We ran HSE06 on CaCuN (space group P42/mmc) and found that its theoretical Eg^dir is 1.42 eV.
We ran HSE06 on Tl4UO5 (space group I4/m) and found that its theoretical Eg^dir is 2.77 eV.
When As4BaO6Te (space group P6/mmm) is calculated with HSE06, the theoretical Eg^dir is 2.17 eV.
When CuKNa2O2 (space group I4mm) is calculated with HSE06, the theoretical Eg^dir is 3.79 eV.
When La2MgO4 (space group I4/mmm) is calculated with r2SCAN, the theoretical Eg^dir is 3.00 eV.
We ran optB86b-vdW on Cl3O2Pb2Tl (space group C2/m) and found that its theoretical Eg^dir is 2.09 eV.
Experimentally, SbI3 (R-3) has a band gap of 2.3 eV. When rhombohedral antimony(III) iodide is calculated with HSE06, the theoretical Eg^dir is 2.64 eV.
We ran HSE06 on CdGeK2O4 (space group I-4) and found that its theoretical Eg^dir is 4.05 eV.
When AgTe2Y (space group P-42_1m) is calculated with HSE06, the theoretical Eg^dir is 1.49 eV.
When B2NbO6Rb (space group Cm) is calculated with HSE06, the theoretical Eg^dir is 5.94 eV.
When Ge2N4Ti (space group P-3m1) is calculated with HSE06, the theoretical Eg^dir is 2.78 eV.
When PdInCl7 (space group C222) is calculated with HSE06, the theoretical Eg^dir is 2.26 eV.
We ran HSE06 on IPTh (space group R-3m) and found that its theoretical Eg^dir is 1.79 eV.
When Cd3I2 (space group P-3m1) is calculated with HSE06, the theoretical Eg^dir is 1.27 eV.
In the lab, KVO3 (Pbcm) shows a band gap of 3.1 eV (powder, 295 K, diffuse reflectance). When KVO3 (potassium vanadium trioxide) (space group Pbcm) is calculated with HSE06, the theoretical Eg^dir is 4.66 eV.
When BCuTe2 (space group I-42d) is calculated with HSE06, the theoretical Eg^dir is 1.89 eV.
We ran HSE06 on ZnCrO4 (zinc chromate(VI)) (space group Cmcm) and found that its theoretical Eg^dir is 3.34 eV.
We ran r2SCAN on cubic rubidium trifluorocadmate and found that its theoretical Eg^dir is 5.62 eV.
Experiment gives BeAl2O4 (Pnma) a band gap of 9.0 eV (approximate value). We ran HSE06 on olivine-type beryllium aluminium oxide and found that its theoretical Eg^dir is 8.34 eV.
When AgCl6Rb2Rh (space group P-3m1) is calculated with HSE06, the theoretical Eg^dir is 2.86 eV.
When ClH3O (space group R3m) is calculated with HSE06, the theoretical Eg^dir is 6.82 eV.
When LaRbS2 (space group R-3m) is calculated with HSE06, the theoretical Eg^dir is 3.78 eV.
We ran HSE06 on CrI12Zr6 (space group R-3) and found that its theoretical Eg^dir is 1.62 eV.
We ran HSE06 on RbTaO3 (rubidium tantalate) (space group Pm-3m) and found that its theoretical Eg^dir is 3.93 eV.
Experiment gives ThNF (R-3m) a band gap of 3.0 eV (approximate experimental value). We ran HSE06 on ThNF (space group R-3m) and found that its theoretical Eg^dir is 3.27 eV, its density is 9.40 g/cm3 and its energy relative to competing phases is -129 meV per atom.
When SrMg2Sb2 (space group P-3m1) is calculated with HSE06, the theoretical Eg^dir is 2.18 eV.
We ran HSE06 on AlF5Pb (space group P2/c) and found that its theoretical Eg^dir is 7.03 eV.
We ran HSE06 on AlAs4Ga2In (space group Pmn2_1) and found that its theoretical Eg^dir is 1.42 eV.
In the lab, La2ZnTiO6 (P21/c) shows a band gap of 3.9 eV (powder, diffuse reflectance). When La2ZnTiO6 (space group Fm-3m) is calculated with HSE06, the theoretical Eg^dir is 4.55 eV.
We ran HSE06 on CaO8V2Zr (space group I-4m2) and found that its theoretical Eg^dir is 3.98 eV.
We ran HSE06 on L-antimony(III) oxide fluoride (space group Pnma) and found that its theoretical Eg^dir is 4.59 eV.
When Ga2N4ZnZr (space group P3m1) is calculated with HSE06, the theoretical Eg^dir is 3.29 eV, the density is 6.18 g/cm3 and the energy relative to competing phases is 16 meV per atom.